{"compound": "half-Heusler NbIrGe", "space_group": "F-43m", "method": "r²SCAN", "mean atomic volume [Å^3/atom]": 17.9, "observed": "NbIrGe (Pnma): volume 15.52 Å³/atom (diffraction)"}